Simulation summary

compound & space group & case & theory & remark & calculated band gap [eV] & measured \\
\hline
AlN & - & - & HSE06 hybrid DFT & - & 5.61 & band gap = 6.2 eV (adamantine, 300 K) \\
antifluorite K₂Se & - & - & r²SCAN+D3 & - & 2.60 & - \\
gurimite (Ba₃V₂O₈) & - & on the r2SCAN structure & GLLB-SC & - & 5.87 & optical gap = 3.57 eV (powder, diffuse reflectance edge) \\
BeI2 & I41/acd & - & r²SCAN+rVV10 & - & 4.36 & - \\
AlV4S8 & F-43m & - & optB88-vdW & - & 0.00 & - \\
Bi2Ge3O9 & P63/m & - & HSEsol & - & 4.56 & - \\
alpha-Li₂IrO₃ & C2/m & - & r²SCAN0 & - & 2.74 & band gap = 0.34 eV (optical conductivity onset) \\
Cs2ZnGe3S8 & P21/c & on the r2SCAN+rVV10 structure & an optimally tuned hybrid with r²SCAN's spin-orbit coupling & it relaxed far from the starting structure & 4.09 & Cs2ZnGe3S8 (phase not stated): band gap = 3.32 eV \\
PbCu2O2 & C2/c & - & HSE06, corrected for spin-orbit coupling & - & 1.72 & band gap = 1.7 eV (powder, optical measurement) \\
orthorhombic Ba₂BiInSe₅ & Cmc2₁ & on the r2SCAN+rVV10 structure & r²SCANh & - & 1.90 & optical gap = 1.4 eV (powder, 298 K, diffuse reflectance) \\
orthorhombic HgCdSBr & Cmmm & - & vdW-DF3-opt2 & - & 0.00 & HgCdSBr (orthorhombic): band gap = 2.41 eV \\
brownmillerite Sr₂Co₂O₅ & Ima2 & - & vdW-DF-cx & - & 0.00 & - \\